DFT results

Formula	Space group	Method	Remark	Result	experimental value
orthorhombic IrMnB	Amm2, no. 38	r²SCAN	-	maximum local magnetic moment 3.61 μB; magnitude of the spin polarization at the Fermi level 4 %; lowest energy among non-FM spin configurations, referenced to FM -136 meV per magnetic atom	-
orthorhombic AuFeSr2S4	Pmc2_1, no. 26	r²SCAN	-	maximum local magnetic moment 3.50 μB; spontaneous magnetization 0.00 T; lowest energy among non-FM spin configurations, referenced to FM -266 meV per magnetic atom	-
orthorhombic Ni4Fe2H	Cmmm, no. 65	r²SCAN	-	maximum local magnetic moment 3.11 μB; spontaneous magnetization 1.45 T; magnitude of the spin polarization at the Fermi level 60 %; lowest energy among non-FM spin configurations, referenced to FM 42 meV per magnetic atom	-
tetragonal CoNiCa2N2	P4_2/mnm, no. 136	r²SCAN	-	maximum local magnetic moment 1.20 μB; spontaneous magnetization 0.13 T; magnitude of the spin polarization at the Fermi level 99 %; lowest energy among non-FM spin configurations, referenced to FM 18 meV per magnetic atom	-
FeSiO3	P21/c	r²SCAN+rVV10	-	maximum local magnetic moment 3.46 μB; spontaneous magnetization 0.00 T; lowest energy among non-FM spin configurations, referenced to FM -2.7 meV per magnetic atom	-
hexagonal Ti2Li2Te3	P6_3/mmc, no. 194	r²SCAN	the magnetic order is undecided	maximum local magnetic moment 1.46 μB; spontaneous magnetization 0.00 T	-
rhombohedral VMgO2	R-3m, no. 166	r²SCAN	-	maximum local magnetic moment 2.09 μB; spontaneous magnetization 0.00 T; lowest energy among non-FM spin configurations, referenced to FM -343 meV per magnetic atom	-
orthorhombic PdMn2	Immm, no. 71	r²SCAN	-	maximum local magnetic moment 3.96 μB; spontaneous magnetization 0.00 T; magnitude of the spin polarization at the Fermi level 0.00 %; lowest energy among non-FM spin configurations, referenced to FM -283.9 meV per magnetic atom	-
Cu2MnHfS4	Pc	r²SCAN+rVV10	-	maximum local magnetic moment 4.00 μB; spontaneous magnetization 0.00 T; lowest energy among non-FM spin configurations, referenced to FM -80 meV per magnetic atom	-
wolframite-type WNiO4	-	r²SCAN+U	-	maximum local magnetic moment 1.70 μB; spontaneous magnetization 0.00 T; lowest energy among non-FM spin configurations, referenced to FM -8 meV per magnetic atom	ordered moment = 2.25 μB (for Ni, by neutron diffraction, on a single crystal)
monoclinic Cr16NiBeCd6S32	Cm, no. 8	r²SCAN	-	maximum local magnetic moment 2.87 μB; spontaneous magnetization 0.51 T	-
orthorhombic MoF3	Cmcm, no. 63	r²SCAN+U	-	maximum local magnetic moment 1.75 μB; spontaneous magnetization 0.00 T; lowest energy among non-FM spin configurations, referenced to FM -18 meV per magnetic atom	MoF3 (rhombohedral VF3 type, R-3c): ordered moment = 3 μB (for Mo, approximate, neutron diffraction)
monoclinic VRuAlO5	Cc, no. 9	r²SCAN+U	-	maximum local magnetic moment 0.97 μB; spontaneous magnetization 0.00 T; lowest energy among non-FM spin configurations, referenced to FM -34 meV per magnetic atom	-
BiFe3O6	P21/c	r²SCAN+U+rVV10	-	maximum local magnetic moment 3.95 μB; spontaneous magnetization 0.00 T; lowest energy among non-FM spin configurations, referenced to FM -115 meV per magnetic atom	-
orthorhombic Cu4O	Pmmm, no. 47	r²SCAN	the magnetic order is undecided	maximum local magnetic moment 0.61 μB; spontaneous magnetization 0.02 T; magnitude of the spin polarization at the Fermi level 8 %; lowest energy among non-FM spin configurations, referenced to FM -29 meV per magnetic atom	-
rhombohedral MnMo2W2	R-3m, no. 166	r²SCAN	-	maximum local magnetic moment 3.39 μB; spontaneous magnetization 0.00 T; magnitude of the spin polarization at the Fermi level 0.00 %; lowest energy among non-FM spin configurations, referenced to FM -110 meV per magnetic atom	-
orthorhombic GeRuO4	P2_12_12, no. 18	r²SCAN	-	maximum local magnetic moment 1.03 μB; spontaneous magnetization 0.00 T; lowest energy among non-FM spin configurations, referenced to FM -8 meV per magnetic atom	-
orthorhombic CoZn2CaTe4	Pnma, no. 62	r²SCAN	-	maximum local magnetic moment 2.32 μB; spontaneous magnetization 0.00 T; lowest energy among non-FM spin configurations, referenced to FM -14 meV per magnetic atom	-
orthorhombic Fe4ZnSiO8	Imm2, no. 44	r²SCAN+U	-	maximum local magnetic moment 3.87 μB; spontaneous magnetization 0.00 T; lowest energy among non-FM spin configurations, referenced to FM -12 meV per magnetic atom	-
LaYNiS5	P-1	r²SCAN+rVV10	-	maximum local magnetic moment 0.27 μB; spontaneous magnetization 0.00 T; magnitude of the spin polarization at the Fermi level 0.00 %; lowest energy among non-FM spin configurations, referenced to FM -5 meV per magnetic atom	-
monoclinic Bi3CrAs	C2/m, no. 12	r²SCAN+rVV10	-	maximum local magnetic moment 3.03 μB; spontaneous magnetization 0.00 T; magnitude of the spin polarization at the Fermi level 6 %; lowest energy among non-FM spin configurations, referenced to FM -120 meV per magnetic atom	-
orthorhombic GeIrO3	Pmn2_1, no. 31	r²SCAN	-	maximum local magnetic moment 0.35 μB; spontaneous magnetization 0.00 T; magnitude of the spin polarization at the Fermi level 0.00 %; lowest energy among non-FM spin configurations, referenced to FM -16 meV per magnetic atom	-
trigonal FeLaN2	P3_121, no. 152	r²SCAN	-	maximum local magnetic moment 2.92 μB; spontaneous magnetization 0.00 T; lowest energy among non-FM spin configurations, referenced to FM -716.2 meV per magnetic atom	-
monoclinic Ta3Fe5O15	C2/c, no. 15	r²SCAN	-	maximum local magnetic moment 3.59 μB; spontaneous magnetization 0.00 T; lowest energy among non-FM spin configurations, referenced to FM -337 meV per magnetic atom	-
rhombohedral VInF6	R-3, no. 148	r²SCAN	the magnetic order is undecided	maximum local magnetic moment 1.54 μB; spontaneous magnetization 0.22 T; lowest energy among non-FM spin configurations, referenced to FM 0.0 meV per magnetic atom	-
orthorhombic PbPd9	Cmmm, no. 65	r²SCAN	the magnetic order is undecided	maximum local magnetic moment 0.31 μB; spontaneous magnetization 0.00 T; magnitude of the spin polarization at the Fermi level 0.00 %; lowest energy among non-FM spin configurations, referenced to FM -2 meV per magnetic atom	-
trigonal Tc2Fe2Zn2O9	P-3c1, no. 165	r²SCAN	-	maximum local magnetic moment 3.74 μB; spontaneous magnetization 0.00 T; lowest energy among non-FM spin configurations, referenced to FM -324.2 meV per magnetic atom	-
hexagonal Co3Si	P6_3/mmc, no. 194	r²SCAN	-	maximum local magnetic moment 1.43 μB; spontaneous magnetization 1.09 T; magnitude of the spin polarization at the Fermi level 28 %; lowest energy among non-FM spin configurations, referenced to FM 15 meV per magnetic atom	-
monoclinic RuLu2O5	P2_1/c, no. 14	HSE	-	maximum local magnetic moment 1.21 μB; spontaneous magnetization 0.00 T; lowest energy among non-FM spin configurations, referenced to FM -5 meV per magnetic atom	-
orthorhombic HfMnBi2S6	Pbcn, no. 60	r²SCAN+rVV10	-	maximum local magnetic moment 4.28 μB; spontaneous magnetization 0.00 T; lowest energy among non-FM spin configurations, referenced to FM -7 meV per magnetic atom	-
tetragonal WVNaI6	P4_2/m, no. 84	r²SCAN+U+rVV10	-	maximum local magnetic moment 2.63 μB; spontaneous magnetization 0.00 T; lowest energy among non-FM spin configurations, referenced to FM -76 meV per magnetic atom	-
Fe11O16	C2221	r²SCAN+U	-	maximum local magnetic moment 3.94 μB; spontaneous magnetization 0.55 T; lowest energy among non-FM spin configurations, referenced to FM -252 meV per magnetic atom	-